Computed values

Formula  Space group  System  Method  Remark  Result  expt.
cubic indium aluminum antimonide (In7AlSb8)  F-43m, no. 216  (100) slab  r²SCAN+rVV10  -  surface energy σ 0.69 J m-2  -
tetragonal silver mercury tin telluride (Ag2HgSnTe4)  I-42m, no. 121  -  r²SCAN+rVV10  without scattering by electrons  κL along a at room temperature (BTE, r2SCAN) 0.72 W/(m K); κph(300 K) parallel to b from the Peierls–Boltzmann equation at the r²SCAN level 0.72 W/(m K); lattice thermal conductivity along the c axis at room temperature (BTE, r2SCAN) 0.70 W/(m K); isotopically pure average lattice thermal conductivity at room temperature (r2SCAN, BTE) 0.72 W/(m K); highest principal lattice thermal conductivity (LTC) at room temperature from an r2SCAN phonon BTE calculation 0.72 W/(m K)  -
monoclinic BiSb7Te12  C2/m, no. 12  -  Meep, on r²SCAN+rVV10 with the gap of HSE06  -  extinction ratio of the wire grid at 248 nm 12.0 dB; wire grid polarizer transmission (248 nm) 41 %  -
orthorhombic lanthanum palladium oxide (LaPdO3)  Pnma, no. 62  -  r²SCAN+rVV10  -  mean atomic volume 12.9 Å³ per atom  volume = 12.86 Å³/atom (diffraction)
Ag2CuFeO4  P2/m  -  Meep, on r²SCAN+U with the gap of HSE06  -  extinction ratio of the wire grid at 248 nm 55.5 dB; wire grid polarizer transmission (248 nm) 41 %  -
monoclinic lithium manganese oxide (Li4Mn3O8)  C2/m, no. 12  temperature: 300, mass of: Li, mass: 1.5  Boltzmann equation in r²SCAN+U, with Li's mass set to 1.5  without scattering by spins  r2SCAN+U phonon thermal conductivity in the b direction at room temperature from the Boltzmann transport equation with one element's atomic mass changed 14.24 W/(m K); c-axis lattice thermal conductivity at room temperature from the Boltzmann transport equation in r2SCAN+U with the atomic mass of one element modified 7.58 W/(m K)  -
trigonal Ho2CF2 (0001) surface  P-3m1, no. 164  -  r²SCAN+rVV10  4f levels left out  ionization energy 4.07 eV  -
CaTi2SnO6  Pmc21  -  HSE06  -  calculated smallest direct gap 2.70 eV  -
YScAl  P63/mmc  -  r²SCAN  -  density ρ 3.69 g cm⁻³; signed distance to the hull of all other phases (positive above) 20 meV/atom; density of states at the Fermi level 0.98 per eV per atom  -
Sb2TeSe2  Pnma  -  DD-r²SCANH with spin-orbit coupling  -  calculated energy gap 0.82 eV  -
GdRuSn  P-62m  -  r²SCAN  -  density ρ 9.81 g cm⁻³; signed distance to the hull of all other phases (positive above) 65 meV/atom; cohesive energy Ec 5.04 eV/atom; density of states at the Fermi level 0.70 per eV per atom  -
omega-RuCu2Al7 (111) surface  -  -  r²SCAN  -  surface energy σ 1.50 J m-2  -
tetragonal CdZn4Se4S  I-4, no. 82  temperature: 300  r²SCAN  -  lattice thermal conductivity along the c axis at room temperature (BTE, r2SCAN) 7.06 W/(m K); relative increase in r²SCAN κ_lat at room temperature on removing phonon-isotope scattering 2.12 %  -
orthorhombic sodium silver phosphide (Na2AgP)  Cmcm, no. 63  (100) slab  r²SCAN+rVV10  -  surface energy σ 0.52 J m-2  -
trigonal magnesium zirconium nitride (MgZrN2)  P3m1, no. 156  -  r²SCAN  -  magnetic moment 0.00 μ_B/atom  -
triclinic zirconium tin oxide (Zr3SnO8)  P1, no. 1  -  r²SCAN  -  calculated smallest direct gap 4.08 eV  -